Compound  Space group  System  Method  Remark  Result  lab value
Co₃NiSi₄  R3, no. 146  at 4 GPa  PBEsol  -  a-axis lattice constant 6.182 Å; c-axis lattice parameter 7.607 Å; density 6.884 g/cm3; average nearest-neighbor distance 2.295 Å; average distance from the Ni site to its 13 nearest neighbors 2.506 Å  -
Hf5Nb3  Pm  at 10 GPa  LDA  -  a-axis lattice constant 5.302 Å; lattice parameter b 2.833 Å; c-axis lattice parameter 9.689 Å; density 13.36 g/cm3; average nearest-neighbor distance 2.739 Å; shortest Hf nearest-neighbour distance 2.704 Å  -
NaMoO2  R-3m  -  PBEsol  -  a-axis lattice constant 2.826 Å; c-axis lattice parameter 17.74 Å; density 6.127 g/cm3; average nearest-neighbor distance 2.163 Å; shortest O nearest-neighbour distance 2.122 Å; distance from O to its farthest first-shell neighbor 2.286 Å  a = 2.92, c = 17.12 Å (α-NaFeO2 type)
Si₄TiVZr₂  Pmm2, no. 25  at 12 GPa  r2SCAN  -  a-axis lattice constant 3.568 Å; lattice parameter b 7.221 Å; c-axis lattice parameter 4.666 Å; density 5.437 g/cm3; average nearest-neighbor distance 2.522 Å; shortest V nearest-neighbour distance 2.455 Å  -
Hf5MoC4  P-3m1  at 6 GPa  PBEsol  -  a-axis lattice constant 3.190 Å; c-axis lattice parameter 15.75 Å; density 12.40 g/cm3; average nearest-neighbor distance 2.186 Å; shortest C nearest-neighbour distance 2.162 Å; distance from C to its farthest first-shell neighbor 2.295 Å  -
AgMo₄  Fmmm, no. 69  -  PBE  -  a-axis lattice constant 3.175 Å; lattice parameter b 4.425 Å; c-axis lattice parameter 23.01 Å; density 10.10 g/cm3; average nearest-neighbor distance 2.718 Å; shortest Mo nearest-neighbour distance 2.716 Å  -
Ge₁₁Sn  P3m1, no. 156  -  PBE  -  a-axis lattice constant 4.117 Å; c-axis lattice parameter 20.36 Å; density 5.098 g/cm3; average nearest-neighbor distance 2.517 Å  -
wurtzite gallium nitride  -  +2% biaxial strain in the (0001) plane  PBEsol  -  a-axis lattice constant 3.245 Å; c-axis lattice parameter 5.135 Å; density 5.938 g/cm3; average nearest-neighbor distance 1.958 Å; shortest Ga nearest-neighbour distance 1.958 Å; distance from Ga to its farthest first-shell neighbor 1.970 Å  unstrained GaN (2H, P63mc): a = 3.19, c = 5.18 Å; unstrained GaN (wurtzite, P63mc): density = 6.1 g/cm³ (300 K)
Au3AgIn  P3m1  -1% biaxial strain in the (0001) plane  LDA  -  a-axis lattice constant 4.431 Å; c-axis lattice parameter 5.614 Å; density 14.15 g/cm3; average nearest-neighbor distance 2.706 Å; shortest Au nearest-neighbour distance 2.682 Å; distance from Au to its farthest first-shell neighbor 3.163 Å  -
In₂LaSn  P4/mmm, no. 123  +1.5% biaxial strain in the (110) plane  PBE  -  a-axis lattice constant 4.744 Å; c-axis lattice parameter 5.015 Å; density 7.170 g/cm3; average nearest-neighbor distance 3.313 Å; shortest La nearest-neighbour distance 3.313 Å; distance from La to its farthest first-shell neighbor 3.452 Å  -
Mn  I-43m  -  PBE  doubtful  a-axis lattice constant 8.645 Å; density 8.190 g/cm3; average nearest-neighbor distance 2.268 Å  a = 8.908 Å (α), density = 7.3 g/cm³ (near STP)
B₄Fe₃Ti  Cmcm, no. 63  -  PBE  -  a-axis lattice constant 2.888 Å; lattice parameter b 10.63 Å; c-axis lattice parameter 8.976 Å  -
Cd3ZnTe2Se2  Amm2  -1.2% uniaxial strain along [001]  r2SCAN  -  a-axis lattice constant 4.416 Å; lattice parameter b 8.907 Å; c-axis lattice parameter 12.30 Å; density 5.600 g/cm3; average nearest-neighbor distance 2.628 Å; shortest Cd nearest-neighbour distance 2.646 Å  -
CuGdSn  P6₃mc, no. 186  -  PBE  -  a-axis lattice constant 4.574 Å; c-axis lattice parameter 7.395 Å; density 8.415 g/cm3; average nearest-neighbor distance 2.801 Å; shortest Cu nearest-neighbour distance 2.714 Å; distance from Cu to its farthest first-shell neighbor 3.072 Å  a = 4.533, c = 7.373 Å (polycrystal, 295 K, powder X-ray diffraction)
iron platinum (FePt)  P6̄m2, no. 187  at 8 GPa  PBEsol  -  a-axis lattice constant 2.666 Å; c-axis lattice parameter 4.247 Å; density 15.94 g/cm3; average nearest-neighbor distance 2.623 Å; average distance from the Fe site to its 12 nearest neighbors 2.644 Å  FePt (P4/mmm) at ambient pressure: density = 15.5 g/cm³ (equiatomic permanent-magnet alloy)
PZT 50/50 (Pb₂ZrTiO₆)  Pmm2, no. 25  -  PBE  -  a-axis lattice constant 4.022 Å; lattice parameter b 7.971 Å; c-axis lattice parameter 4.468 Å; density 7.529 g/cm3; average nearest-neighbor distance 2.039 Å; shortest Pb nearest-neighbour distance 2.479 Å  -
Mn2CoNi  Pmmm  -1% biaxial strain in the (001) plane  PBEsol  -  a-axis lattice constant 2.428 Å; lattice parameter b 3.477 Å; c-axis lattice parameter 4.938 Å; density 9.062 g/cm3; average nearest-neighbor distance 2.428 Å; shortest Ni nearest-neighbour distance 2.428 Å  -
EuSmAl2  Pbcm  -  PBE+U  -  a-axis lattice constant 6.118 Å; lattice parameter b 11.87 Å; c-axis lattice parameter 5.759 Å  -
Ge₂SbScTe₅  P3m1, no. 156  +0.5% uniaxial strain along [11-20]  rev-vdW-DF2  -  a-axis lattice constant 4.215 Å; c-axis lattice parameter 17.04 Å; density 5.998 g/cm3; average nearest-neighbor distance 2.928 Å; shortest Sc nearest-neighbour distance 2.886 Å; distance from Sc to its farthest first-shell neighbor 3.020 Å  -
HgSeSnTe  -  sheet, +0.75% uniaxial strain in its plane, at right angles to a shortest lattice vector  PBE  -  a-axis lattice constant 5.894 Å; lattice parameter b 6.034 Å; average nearest-neighbor distance 2.898 Å; vertical height h between the lowest and highest atoms 3.714 Å; shortest Se nearest-neighbour distance 2.705 Å; distance from Se to its farthest first-shell neighbor 3.033 Å  -
MoN₂Nb  Imm2, no. 44  -1.5% biaxial strain in the (001) plane  r2SCAN  -  a-axis lattice constant 2.871 Å; lattice parameter b 11.24 Å; c-axis lattice parameter 5.082 Å; density 8.780 g/cm3; average nearest-neighbor distance 2.180 Å; shortest Mo nearest-neighbour distance 2.179 Å  -
WMoS4  P-6m2  at 0.5 GPa  PBE+D3(BJ)  -  a-axis lattice constant 3.147 Å; c-axis lattice parameter 12.03 Å; density 6.564 g/cm3; average nearest-neighbor distance 2.402 Å  -
GeN₄Si₂  Pm, no. 6  -0.8% biaxial strain in the (100) plane  PBE  -  a-axis lattice constant 7.832 Å; lattice parameter b 2.972 Å; c-axis lattice parameter 7.779 Å; density 3.887 g/cm3; average nearest-neighbor distance 1.759 Å; shortest Ge nearest-neighbour distance 1.825 Å  -
NiAs-type molybdenum mononitride  P6₃/mmc, no. 194  +0.75% biaxial strain in the (0001) plane  PBEsol  -  a-axis lattice constant 2.847 Å; c-axis lattice parameter 5.619 Å; density 9.260 g/cm3; average nearest-neighbor distance 2.162 Å; shortest N nearest-neighbour distance 2.162 Å; distance from N to its farthest first-shell neighbor 2.162 Å  unstrained MoN (hexagonal): density = 9.2 g/cm³ (298 K)